Simulation summary

Crystal & Symmetry & Case & Functional & Remark & Volume [Å³/atom] & experiment \\
\hline
half-Heusler MnPdSb & No. 216 & - & GGA-PBE & - & 20 & volume 20.16 Å³/atom (diffraction) \\
wurtzite MgO & P63mc & +0.8% uniaxial strain along [11-20] & GGA-PBEsol & - & 12 & unstrained MgO (Fm-3m): volume 9.34 Å³/atom (diffraction) \\
BaO6PbTi2 & No. 44 & under biaxial strain of -1% in the (001) plane & r²SCAN & - & 13 & - \\
Nb3ReS4Se4 & P3m1 & +1% biaxial strain in the (0001) plane & GFN1-xTB (tight binding) & doubtful: it relaxed to a cell whose proportions differ from the given one's by over 8% & 17 & - \\
InS2Se2V & No. 8 & +2.25% strain applied along the [001] axis & PBE+D3(BJ) & - & 22 & - \\
Al2CoCu & No. 123 & external pressure of 7.5 GPa & EAM (force field) & - & 13 & - \\
Co9Pd5 & No. 156 & - & GGA-PBEsol & - & 12 & - \\
RuSe2 & No. 164 & - & LDA & - & 18 & RuSe2 (Pa-3): volume 17.42 Å³/atom (diffraction) \\
rock-salt InN & - & under biaxial strain of +0.75% in the (001) plane & GFN1-xTB (tight binding) & - & 15 & unstrained InN (P63mc): volume 15.39 Å³/atom (diffraction) \\
HfTiCl8 & P2 & +3% uniaxial strain along [001] & optB88-vdW & - & 26 & - \\
CuMgO2 & No. 141 & - & r²SCAN & - & 9 & - \\
CuAu-type CuInSe2 & - & - & vdW-DF2 & - & 29 & CuInSe2 (I-42d): volume 24.30 Å³/atom (293 K, diffraction) \\
γ-Ca2SiO4 & Pnma & - & r²SCAN & - & 14 & volume 13.81 Å³/atom (diffraction) \\
Mo3NbS7Se & No. 156 & external pressure of 8 GPa & PBE+D3(BJ) & - & 16 & - \\
tetragonal O3W & No. 130 & - & r²SCAN & - & 14 & volume 13.74 Å³/atom (diffraction) \\
CuInO8W2 & No. 3 & +2% strain applied along the [001] axis & GGA-PBEsol & - & 12 & unstrained CuInO8W2 (C2/c): volume 11.68 Å³/atom (diffraction) \\